Simulation summary

[spline MEAM (force field)] tungsten (Im-3m), +2.25% uniaxial strain along [110]: volume = 16.4 Å³ per atom [experiment: unstrained W (Im-3m): volume = 15.85 Å³/atom (diffraction)]
[mBEEF] Sc2CrAuC (P4/mmm), at 4 GPa: volume = 15.7 Å³ per atom
[AM05] Ag1 W3 (Pm-3m): volume = 15.4 Å³ per atom
[PET-OMat-S+D3(BJ) (machine-learned potential)] Ba2 H2 Se1 (I4/mmm), +0.5% biaxial strain in the (100) plane: volume = 24.1 Å³ per atom